| formula | space group | system | lab value | method | remark | result |
|---|---|---|---|---|---|---|
| C | R-3m | started as R-3m (form 2) | - | LDA | doubtful: it includes the strain energy of another functional's geometry | total energy with respect to the diamond structure 13.95 meV atom⁻¹ |
| MoRu9 | P-6m2 | -0.5% biaxial strain in the (0001) plane | - | PBE | - | DOS near E_F (about ±0.2 eV) 0.855 states/eV per atom |
| GeSi2O6 | C2 | +0.8% uniaxial strain along [100] | - | rigid-ion Morse (force field) | - | average volume per atom 13.8 Å^3/atom |
| ordered In0.25Sc0.5Al0.25N | P-4m2 | +1.5% biaxial strain in the (001) plane, other dimensions held | - | PBEsol | - | ε_s 12.5 |
| Ni4SiGeO8 | F-43m | -1.5% biaxial strain in the (001) plane | - | PBE | - | average volume per atom 9.8 Å^3/atom |
| Ba3ZrTi2O9 | Cmm2 | - | - | PBEsol | doubtful | harmonic mean of the directional hole effective masses 1.224 m_0 |
| Pr2CuO4 | I4/mmm | - | ordered moment 0.45 μB (single crystal, for Cu, 20 K, single-crystal neutron diffraction) | r²SCAN | - | DOS near E_F (about ±0.2 eV) 0.434 states/eV per atom; spin polarization near the Fermi level 83.48 %; maximum site-projected spin moment 1.693 μ_B |
| Zr2Rh | I4/mcm | -2.25% biaxial strain in the (001) plane | unstrained Zr2Rh (I4/mcm): band gap 0 eV (a metal, no gap) | r²SCAN | - | calculated electronic band gap 0.00 eV |
| NbMo | R-3m | - | - | WC | - | DOS near E_F (about ±0.2 eV) 0.902 states/eV per atom |
| Ca2CrO4 | I4/mmm | -1.5% biaxial strain in the (001) plane | - | MACE-MPA-0 (machine-learned potential) | - | average volume per atom 12.0 Å^3/atom |
| ordered SnHf0.5Ti0.5O3 | I4mm | on the lattice of Ge2HfTiO6 | - | r²SCAN | without LO-TO splitting | highest optical phonon frequency at Γ 844 cm-1 |
| La2RuTiO6 | R-3 | - | - | PBE | - | E_form -2.78 eV atom⁻¹ |
| IrCuAl2 | Cmme | +1.2% biaxial strain in the (010) plane | - | PBEsol | - | DOS near E_F (about ±0.2 eV) 0.087 states/eV per atom; energy difference ΔE with respect to the unstrained lattice 4.380 meV atom⁻¹; mean in-plane stress (negative in compression) 4.410 GPa |
| CoNi2Al | R-3m | - | - | LDA | - | DOS near E_F (about ±0.2 eV) 0.974 states/eV per atom; average electron speed at the Fermi level 2.891 10⁵ m/s; spin polarization near the Fermi level -40.22 %; maximum site-projected spin moment 1.566 μ_B |
| YCrGe2 | Cmcm | - | - | PET-OMat-S (machine-learned potential) | - | average volume per atom 20.0 Å^3/atom |
| AuCuSnBi | Pmm2 | - | - | PBE | - | E_form -0.02 eV atom⁻¹ |